chalcopyrite CuGaSe2 / DFT-PBEsol / cell parameter a 5.575 Å / unit-cell parameter c 11.08 Å / density ρ 5.617 g/cm^3 / mean NN distance 2.397 Å / min. internuclear distance 2.384 Å [observed: a = 5.618 Å, density 5.56 g/cm³ (chalcopyrite)]
LiPd2BiO4 (space group P4/nmm) / DFT-PBE / cell parameter a 6.986 Å / unit-cell parameter c 4.420 Å / density ρ 7.586 g/cm^3 / mean NN distance 2.018 Å / average distance between Bi and its 4 nearest neighbours 2.265 Å [observed: a = 6.911, c = 4.356 Å (diffraction)]
CuAl2-type NiZr2 / DFT-PBE / cell parameter a 6.503 Å / unit-cell parameter c 5.234 Å / density ρ 7.235 g/cm^3 / mean NN distance 2.715 Å / min. internuclear distance 2.617 Å [observed: a = 6.509, c = 5.259 Å (303 K, powder XRD), density 7.234 g/cm³ (single crystal, 293 K)]
CInNbTi (space group P-6m2) / DFT-PBEsol / cell parameter a 3.110 Å / unit-cell parameter c 14.30 Å
zinc blende CdTe, antimony on the tellurium site, substituted fraction x = 1/16 / DFT-PBEsol / cell parameter a 6.485 Å / average bond length at the dopant site (4 nearest neighbors) 2.736 Å / change in cell volume per atom -0.292 %
Fe2Ni (space group I4/mmm), chromium on the iron site, 10% Cr doping, -2% biaxial strain in the (001) plane / DFT-PBE (remark: doubtful) / cell parameter a 2.439 Å / unit-cell parameter c 11.30 Å / average bond length at the dopant site (12 nearest neighbors) 2.517 Å / change in cell volume per atom 0.019 %
4H-CSi (space group P6_3mc), nitrogen on the carbon site (site 2 of 2), dopant: N, 2.78% / DFT-r2SCAN / cell parameter a 3.074 Å / unit-cell parameter c 10.07 Å / average bond length at the dopant site (4 nearest neighbors) 1.911 Å / change in cell volume per atom -0.279 %
NbPbS2 (space group P6_3/mmc) / DFT-r2SCAN / cell parameter a 3.380 Å / unit-cell parameter c 17.81 Å
CuAu-ordered Ga2AsSb (space group P-4m2), Sn substituting for Sb, 12.5% Sn / DFT-PBEsol / cell parameter a 4.162 Å / unit-cell parameter c 5.901 Å / average bond length at the dopant site (4 nearest neighbors) 2.577 Å / change in cell volume per atom -0.075 %
Ni8GeSi3 (space group Pm) / DFT-PBEsol / cell parameter a 4.956 Å / lattice constant b 3.720 Å / unit-cell parameter c 7.050 Å
Mg7V (space group Fm-3m) / DFT-PBE (remark: not the ground state) / cell parameter a 8.837 Å
L12 MnNi3, cobalt on the manganese site, substituted fraction x = 1/8 / DFT-PBE / cell parameter a 3.565 Å / average bond length at the dopant site (12 nearest neighbors) 2.491 Å / change in cell volume per atom -0.040 %
GeSiO4 (space group P21/c), Ag substituting for Si, 1 in 6 / DFT-PBEsol / cell parameter a 5.201 Å / lattice constant b 4.366 Å / unit-cell parameter c 5.207 Å / average bond length at the dopant site (6 nearest neighbors) 2.008 Å / change in cell volume per atom 4.136 %
Si4TaTi2W (space group Pmm2) / DFT-r2SCAN / cell parameter a 3.035 Å / lattice constant b 8.094 Å / unit-cell parameter c 4.866 Å / density ρ 7.958 g/cm^3 / mean NN distance 2.613 Å / average distance between W and its 12 nearest neighbours 2.765 Å
Ir3O8Rh (space group Cmmm), indium on the iridium site (site 2 of 2), substituted fraction x = 1/6 / DFT-PBEsol / cell parameter a 6.396 Å / lattice constant b 6.387 Å / unit-cell parameter c 6.339 Å / average bond length at the dopant site (6 nearest neighbors) 2.086 Å / change in cell volume per atom 2.512 %
Y2O3 (space group R-3c) / DFT-PBE / cell parameter a 5.804 Å / unit-cell parameter c 15.19 Å / density ρ 5.078 g/cm^3 / mean NN distance 2.244 Å / min. internuclear distance 2.244 Å [observed: Y2O3 (bixbyite, Ia-3): density 5.04 g/cm³]
MgTe3Zn2 (space group Imm2), indium on the zinc site, substituted fraction x = 1/10 / DFT-PBEsol / cell parameter a 4.424 Å / lattice constant b 13.22 Å / unit-cell parameter c 6.250 Å / average bond length at the dopant site (4 nearest neighbors) 2.902 Å / change in cell volume per atom 2.709 %
Cd2SeTe (space group R3m), As substituting for Te, 1 in 7 / DFT-PBEsol / cell parameter a 4.388 Å / unit-cell parameter c 21.81 Å / average bond length at the dopant site (4 nearest neighbors) 2.562 Å / change in cell volume per atom -1.805 %
alpha-F3Ga / DFT-PBEsol / cell parameter a 4.963 Å / unit-cell parameter c 13.29 Å / density ρ 4.452 g/cm^3 / mean NN distance 1.922 Å / min. internuclear distance 1.922 Å [observed: a = 5.012, c = 12.99 Å (293 K, diffraction), density 4.47 g/cm³ (trigonal, heated in F2 at 630 C)]
O3-CoNaO2 / DFT-PBE / cell parameter a 2.928 Å / unit-cell parameter c 15.60 Å / density ρ 4.900 g/cm^3 / mean NN distance 2.050 Å / min. internuclear distance 1.953 Å [observed: a = 2.888, c = 15.599 Å (rhombohedral layered, 300 K, hexagonal setting, powder XRD)]
AuCu I / DFT-PBEsol / cell parameter a 2.824 Å / unit-cell parameter c 3.565 Å / density ρ 15.22 g/cm^3 / mean NN distance 2.677 Å / min. internuclear distance 2.677 Å [observed: a = 2.8, c = 3.67 Å (diffraction); AuCu (tetra-auricupride, P4/mmm): density 15.03 g/cm³]
ordered GaSe0.5S0.5 (space group P-6m2) / r²SCAN+D3(BJ) / cell parameter a 3.666 Å / unit-cell parameter c 15.84 Å
S4SnZr (space group P3m1) / PBE+D3(BJ) / cell parameter a 3.651 Å / unit-cell parameter c 11.62 Å
ordered W0.5Mo0.5Se2, isolated sheet / DFT-PBEsol / cell parameter a 3.270 Å / lattice constant b 5.664 Å / thickness excluding van der Waals radii 3.335 Å
delta-NW / DFT-PBEsol / cell parameter a 2.840 Å / unit-cell parameter c 2.884 Å / density ρ 16.30 g/cm^3 / mean NN distance 2.184 Å / min. internuclear distance 2.184 Å [observed: a = 2.9 Å (hP2), density 15940 kg/m³, or 15.94 g/cm³ (hexagonal)]
AlCTi2 MAX phase (space group P6_3/mmc), boron on the carbon site, substituted fraction x = 1/8 / DFT-PBEsol / cell parameter a 3.048 Å / unit-cell parameter c 13.67 Å / average bond length at the dopant site (6 nearest neighbors) 2.142 Å / change in cell volume per atom 0.916 %
C40 VSi2 (space group P6422) / DFT-r2SCAN / cell parameter a 4.534 Å / unit-cell parameter c 6.322 Å [observed: a = 4.562 Å (hexagonal)]
Sb2Se2Te, isolated sheet / DFT-PBE / cell parameter a 4.147 Å / thickness excluding van der Waals radii 7.178 Å
ordered Sn0.5Ge0.5Se0.5Te0.5 (space group Pmm2), copper on the germanium site, -0.75% biaxial strain in the (001) plane (indexed on the ordered cell), 12.5% Cu doping / DFT-PBEsol / cell parameter a 4.122 Å / lattice constant b 5.866 Å / unit-cell parameter c 4.480 Å / average bond length at the dopant site (4 nearest neighbors) 2.636 Å / change in cell volume per atom -0.231 %
GaO3Sc (space group R3c), silicon on the gallium site, substituted fraction x = 1/8 / DFT-PBE / cell parameter a 5.227 Å / unit-cell parameter c 14.06 Å / average bond length at the dopant site (6 nearest neighbors) 1.854 Å / change in cell volume per atom 0.632 %
Ge5Si (space group P3m1), As substituting for Si (site 2 of 2), 1 in 6 / DFT-r2SCAN / cell parameter a 3.982 Å / unit-cell parameter c 19.66 Å / average bond length at the dopant site (4 nearest neighbors) 2.522 Å / change in cell volume per atom 0.968 %
HfZrO4 (space group Pc) / DFT-PBEsol / cell parameter a 5.104 Å / lattice constant b 5.186 Å / unit-cell parameter c 5.270 Å